Within DFT (r2SCAN), BaAlSn3 [C2/m] is found to have a formation energy of -0.4 eV per atom. MnCaBa2Se4 [P2_1/m, no. 11] was studied in DFT (r2SCAN), where its formation energy equals -2.0 eV per atom. Within r²SCAN+rVV10, MnTaNb2S6 [Cmc21] is found to have a formation energy of -1.2 eV per atom. Mg3FeInN4 [P21/c] was studied in DFT (r2SCAN), where its formation energy equals -0.5 eV per atom. AlGe [Pmma, no. 51] was studied in DFT (r2SCAN), where its formation energy equals 0.0 eV per atom. Ru4Y11Gd4CaI20 [P1, no. 1] was studied in DFT (r2SCAN) (remark: the magnetic order is undecided), where its magnetic moment equals 0.4 μB per atom. AlFeCu2Se4 [I-42m, no. 121] was studied in DFT (r2SCAN), where its volume equals 21 Å³ per atom. TcNi2Mg4O8 [Pmmn, no. 59] was studied in r²SCAN+U, where its density equals 4.85 g/cm³ and its energy above competing phases equals 44 meV/atom. Within DFT (r2SCAN), BaAl2O6Te [P-1, no. 2] is found to have a volume of 14 Å³ per atom. V2MgCuO6 [P2/c, no. 13] was studied in r²SCAN+U, where its volume equals 11 Å³ per atom. vasilite (Pd16S7) was studied in the learned potential PET-MAD, at its own relaxed structure and not DFT's, where its volume in a learned potential, at its own relaxed structure equals 16.14 Å³ per atom, its formation energy in a learned potential, at its own relaxed structures equals -0.160 eV per atom and its energy above rivals in a learned potential, at its own relaxed structures equals 166 meV per atom. As measured, it has a volume of 15.48 Å³/atom (diffraction) and a formation enthalpy of -579 kJ/mol, or -0.261 eV per atom (give or take 0.016, at 298 K, by high-temperature mixing calorimetry). Be2VMg [P2/m, no. 10] was studied in DFT (r2SCAN), where its magnetic moment equals 0.0 μB per atom. Within r²SCAN+rVV10, YRuGaSb3 [I4/mmm] is found to have a volume of 23 Å³ per atom. TiBiSiO5 [P4/nmm, no. 129] was studied in r²SCAN+U+rVV10 (remark: the magnetic order is undecided), where its largest atomic moment equals 0.16 μB, its magnetisation equals 0.09 T and its size of the spin polarisation at Fermi level equals 97 %. ordered ReBr0.5Cl3.5 [P2/c, no. 13] was studied in r²SCAN+rVV10, where its largest atomic moment equals 1.26 μB and its lead of parallel spins over the best other order equals -58 meV per magnetic atom. Nb3Ca5O12 [P2_1/c, no. 14] was studied in DFT (r2SCAN), where its bulk modulus equals 151 GPa. Al2SiO5 [C2/c, no. 15] was studied in DFT (r2SCAN), where its density equals 3.70 g/cm³ and its cohesive energy equals 6.43 eV/atom. Experimentally, Al2SiO5 (andalusite, Pnnm) has a density of 3.1 g/cm³. Within r²SCAN+rVV10, AgBF5 [P4/n, no. 85] is found to have a largest atomic moment of 0.39 μB, a magnetisation of 0.00 T and a lead of parallel spins over the best other order of -34 meV per magnetic atom. ZnAg4S3 [P2_1, no. 4] was studied in r²SCAN+rVV10, where its density equals 6.56 g/cm³, its energy above competing phases equals 24 meV/atom and its cohesive energy equals 3.25 eV/atom. Within hybrid DFT (HSE06), CsCoO2 [I-42d] is found to have a volume of 18 Å³ per atom. Within r²SCAN+rVV10, CdCs6Br6Cl2 [Fm-3m, no. 225] is found to have a bulk modulus of 14 GPa. monoclinic copper niobate was studied in DFT (r2SCAN), where its largest atomic moment equals 0.69 μB, its magnetisation equals 0.00 T and its lead of parallel spins over the best other order equals -2.9 meV per magnetic atom. The (010) facet of Co3Si5 [C2/m, no. 12] (non-spin-polarized) was studied in DFT (r2SCAN), where its work function equals 5.0 eV. Al3Mg7Ca2P9 [P6_3, no. 173] was studied in DFT (r2SCAN), where its volume equals 21 Å³ per atom.